Calculated properties

hybrid DFT (HSE06) run on Co2RuW (No. 123), V_{Co}^0, vs. pure elements, 32 atoms/cell (remark: doubtful: it includes the strain energy of another functional's geometry) finished: defect formation enthalpy ΔHf = 2.2 eV
DFT (PBEsol) run on Nb4InB2P (P-6m2), (11-20) surface, 6.5 Å film finished: work function φ = 3.9 eV
DFT (PBEsol) run on SnPb2STe2 (No. 156) finished: stiffness matrix element C33 = 69.53 GPa, stiffness matrix element C44 = 46.35 GPa, ν_VRH = 0.261, aggregate compressional wave velocity VP = 3.372 km/s, transverse sound velocity vt of the polycrystalline aggregate = 1.917 km/s, Debye temperature from elastic constants = 204.6 K
SOGGA run on ZrHf2SeTe5 (No. 156) finished: density of states within about 0.4 eV of the Fermi energy = 0.267 states/eV per atom
DFT (PBEsol) run on Zn4O3S (1 0 0) (No. 121), 7.2 Å thick film finished: calculated direct gap Eg,dir = 0.359 eV
PET-OMat-S (machine-learned potential) run on RhCaSb2 (11-20) (No. 160), 4.3 Å thick film finished: surface energy per unit area = 0.6 J m⁻²
r2SCAN+SOC run on KZrSe2F (P21/m), S substituting for Se (5-fold site), 1 in 16 finished: substitution energy E_sub = -0.3 eV
r2SCAN+D3(BJ) run on 1T-HfTe2 finished: a-axis length = 3.973 angstrom, c lattice constant = 6.765 angstrom; vs expt.: a = 3.951, c = 6.658 Å
DFT (r2SCAN) run on Ni2CoW (No. 139) finished: E_f = 0.0 eV/atom
DFT (PBEsol) run on ZnRhFeTa (1 1 0) (No. 216), 6.4 Å thick film (remark: doubtful) finished: surface energy per unit area = 2.5 J m⁻²
DFT (PBEsol) run on Au2Ca2AsSb (No. 156) finished: a-axis length = 4.519 angstrom, c lattice constant = 7.721 angstrom, density = 8.156 g/cm^3, average nearest-neighbor distance = 2.797 angstrom, minimum nearest-neighbour distance = 2.641 angstrom
mBEEF run on OsKOCl4, freestanding sheet finished: density of states within about 0.4 eV of the Fermi energy = 0.489 states/eV per atom, degree of spin polarisation around EF = -38.01 %, maximum local spin moment = 0.437 Bohr magnetons
DFT (r2SCAN) run on Nb3V2C2N3 (P3m1), neutral Nb vacancy (site 3 of 3), 40-atom cell, from the pure elements finished: defect formation enthalpy ΔHf = 3.8 eV
BEEF-vdW run on CrPd6Zn (Pmmm) finished: density of states within about 0.4 eV of the Fermi energy = 0.951 states/eV per atom, maximum local spin moment = 2.944 Bohr magnetons
hybrid DFT (HSE06) run on ScLiSi2O6 pyroxene (0 0 1) (No. 15), 7.5 Å thick film finished: surface energy per unit area = 1.4 J m⁻²
DFT (r2SCAN) run on MgV2O4 (P3m1), Sn substituting for V (site 6 of 6), 1 in 12 finished: density of states within about 0.4 eV of the Fermi energy = 0.385 states/eV per atom, degree of spin polarisation around EF = 98.09 %, total magnetic moment per cell = 21 Bohr magnetons, maximum local spin moment = 1.632 Bohr magnetons
DFT (r2SCAN) run on Ta2TiHfGe2 (No. 107), Nb_{Ta}, site fraction 1/10 finished: density of states within about 0.4 eV of the Fermi energy = 0.494 states/eV per atom
B3LYP run on Pt4SnS10 (No. 2), Fe_{Pt} (site 2 of 2), site fraction 1/8 finished: calculated largest energy gap near the Fermi level = 1.461 eV, calculated highest occupied to lowest unoccupied eigenvalue gap = 1.461 eV, total magnetic moment per cell = 2 Bohr magnetons, maximum local spin moment = 2.357 Bohr magnetons
DFT (r2SCAN) run on Cu2AlBS4 (I-4), Zn substituting for Al, 1 in 4 finished: substitution energy E_sub = 1.4 eV
DFT (PBEsol) run on bismuth-I, substitutional Al atom, site fraction 1/32 (remark: doubtful) finished: density of states within about 0.4 eV of the Fermi energy = 0.331 states/eV per atom
r2SCANh run on Zn2Ca3BaN2Sb2 (No. 6) finished: calculated band-gap energy = 1.0 eV
DFT (r2SCAN) run on Ga2Mg (No. 139), Al_{Mg}, site fraction 1/9 finished: substitution energy E_sub = 0.4 eV
DFT (PBEsol) run on In4FeTi7N4 (No. 164), intermediate pair configuration finished: density of states within about 0.4 eV of the Fermi energy = 0.576 states/eV per atom, degree of spin polarisation around EF = -20.20 %, total magnetic moment per cell = 4.288 Bohr magnetons, maximum local spin moment = 1.971 Bohr magnetons
SG4 run on PtCoB2 (No. 12) finished: average volume per atom = 9 Å^3/atom